compound, space group, system, method, result, experimental value
B1 tantalum(IV) carbide, -, -, OFR2, "density of states within about 0.2 eV of the Fermi level 0.316 states/eV per atom; mean Fermi velocity 9.466 10⁵ m/s; Drude plasma energy (mean over directions) 8.217 eV; resistivity times mean free path, ρλ (mean over directions) 6.999 10⁻¹⁶ Ω m²", plasma energy = 7.9 eV (fit to optical phase data)
HfV2S4Se2, P-3m1, in the unit cell of HfZr2S4Se2, r2SCAN, density of states within about 0.2 eV of the Fermi level 0.468 states/eV per atom; spin polarisation near the Fermi level 77.59 %; largest spin moment on one atom 1.541 μB, -
TiCrMo, Imma, -, HSE06, density of states within about 0.2 eV of the Fermi level 0.407 states/eV per atom, -
ZrRu3Si2, P6/mmm, -, AM05, density of states within about 0.2 eV of the Fermi level 0.780 states/eV per atom, -